Computed values

HISS predicts that Hf₂RhGa [P4/mmm, No. 123] has a calculated electronic band gap of 0.0 eV.
DFT (LDA) gives RuPdInGa [Pmmm, No. 47] a calculated electronic band gap of 0.0 eV.
DFT (PBEsol) predicts that LaAgGa₆ [P4/mmm, No. 123] has a calculated electronic band gap of 0.0 eV.
MS2 predicts that Ti₄NiPt₃Ge₄ [P4̄3m, No. 215] has a calculated electronic band gap of 0.7 eV.
DFT (r2SCAN) predicts that RbMgInBr₆ [P312, No. 149] has a calculated electronic band gap of 3.4 eV.
DFT (PBEsol) predicts that Cs6OSe2 [P-3m1] has a calculated electronic band gap of 1.9 eV.
hybrid DFT (HSE06) predicts that AgZn3InS5 [P1] (at 1 GPa) has a calculated electronic band gap of 2.5 eV.
r2SCAN+rVV10 gives AuNiO₂ [R3̄m, No. 166] a calculated electronic band gap of 0.0 eV.
PBE0 gives Al4S4IClBr2 [P1] a calculated electronic band gap of 4.7 eV.
vdW-DF-cx gives monoclinic Ga₂O₃ ((010)-plane biaxial strain: +3%, cell clamped out of plane) a calculated electronic band gap of 1.5 eV. In the lab, unstrained Ga2O3 (C2/m) shows a band gap of 4.8 eV (approximate).
hybrid DFT (HSE06) predicts that TaCuAl [P6̄2m, No. 189] has a calculated electronic band gap of 0.0 eV.
hybrid DFT (HSE06) gives chalcopyrite CdSiAs2 [I-42d] a calculated electronic band gap of 1.4 eV. As measured, CdSiAs2 (I-42d) has a band gap of 1.55 eV.
TPSSh predicts that RbLiCdS₂ [P3m1, No. 156] has a calculated electronic band gap of 2.4 eV.
MGGAC predicts that SnZnS₂ [R3m, No. 160] ((0001)-plane biaxial strain: +1.5%, cell clamped out of plane) has a calculated electronic band gap of 1.4 eV.
hybrid DFT (HSE06) gives LaMn2Ge2N [Cmmm] (-1% biaxial strain in the (001) plane) a calculated electronic band gap of 0.0 eV.
hybrid DFT (HSE06) gives AlNbO₄ [P2/c, No. 13] a calculated electronic band gap of 4.8 eV.
mTASK gives Ge₄SF₆ [R3, No. 146] (under an applied pressure of 6 GPa) a calculated electronic band gap of 3.6 eV.
DFT (LDA) predicts that LiTeF₆ [Fm3̄m, No. 225] (in the AgTeF₆ lattice) has a calculated electronic band gap of 0.0 eV.
r2SCAN+D4 gives AuPS2 [Cm] (+0.8% uniaxial strain along [001]) a calculated electronic band gap of 0.6 eV.
HSE06+D3(BJ) gives NbS2 [Cm] a calculated electronic band gap of 0.0 eV. In the lab, NbS2 (P63/mmc) shows a band gap of 0 eV (a metal, no gap).
hybrid DFT (HSE06) gives Sr₂SnBi₂ [Cmc2₁, No. 36] a calculated electronic band gap of 0.2 eV.
DFT (PBEsol) predicts that CsKIn2Pb2 [P4mm] has a calculated electronic band gap of 0.0 eV.
DFT (PBEsol) predicts that Ta₃P₅ [Cmcm, No. 63] ((010)-plane biaxial strain: +3%, cell clamped out of plane) has a calculated electronic band gap of 0.0 eV.
RS-DDH predicts that SrCa₃O₄ [Pm3̄m, No. 221] ((001)-plane biaxial strain: +3%) has a calculated electronic band gap of 5.8 eV.